We ran r2SCAN on fct FePt and found that its N(E) within ~0.2 eV of E_F is 0.613 states/eV per atom, its spin polarisation near the Fermi level is -54.70 % and its maximum spin magnetic moment on a single atom is 3.239 μB. Measurements on FePt (P4/mmm) find an ordered moment of 2.8 μB (for Fe, by neutron diffraction, on a bulk sample).
We ran PBEsol on Al1 B1 P1 Sb1 (space group P3m1) and found that its N(E) within ~0.2 eV of E_F is 0.347 states/eV per atom and its average v_F is 8.753 10⁵ m/s.
When gamma TiAl (+2.4% biaxial strain in the (100) plane, other dimensions held) is calculated with MEAM (force field) (remark: without LO-TO splitting), the ω_max(Γ) is 345 cm-1.
We ran HSE06@PBE on C2Si (space group P3m1) (-1.2% biaxial strain in the (0001) plane) and found that its computed E_gap is 2.08 eV.